First-principles data

Cu3Al4 [C2/m, monoclinic]
functional: PBEsol
V/N: 14.7 Å3/atom

Ti2CN [R-3m, rhombohedral], (0001) plane strained biaxially by -2%
functional: GFN1-xTB (tight binding)
V/N: 9.3 Å3/atom

Sr3RuCoO7 [I4mm, tetragonal]
functional: PBE+U
V/N: 13.5 Å3/atom

MgSnN2 [R-3m, rhombohedral]
functional: WC
V/N: 11.5 Å3/atom

ordered Sn0.5Ge0.5 [I-4m2, tetragonal], +2% axial strain in the [110] direction
functional: PET-MAD-S 1.6 (machine-learned potential)
V/N: 23.6 Å3/atom

TaNbO5 [P2/m, monoclinic]
functional: SevenNet-l3i5 (machine-learned potential)
V/N: 14.3 Å3/atom

rutile VO2
functional: rev-vdW-DF2
V/N: 9.8 Å3/atom
measured: volume = 9.77 Å³/atom (diffraction)

ordered Ge1.5Si1.5N4 [C2, monoclinic], -2.4% axial strain in the [001] direction
functional: LDA
V/N: 10.2 Å3/atom

MgSeO4 [Cmcm], +1.5% biaxial strain in the (001) plane
functional: PBEsol+D3(BJ)
V/N: 12.1 Å3/atom

LuAgNb4O12 [P-1, triclinic]
functional: PET-MAD-S 1.6 (machine-learned potential)
V/N: 17.3 Å3/atom

ordered Mg0.5Cd0.5Se0.25Te0.75 [Cm, monoclinic], -0.8% axial strain in the [001] direction
functional: PBEsol
V/N: 31.8 Å3/atom

MgAgN [Pnma, orthorhombic], -0.8% axial strain in the [100] direction
functional: PBEsol
V/N: 12.9 Å3/atom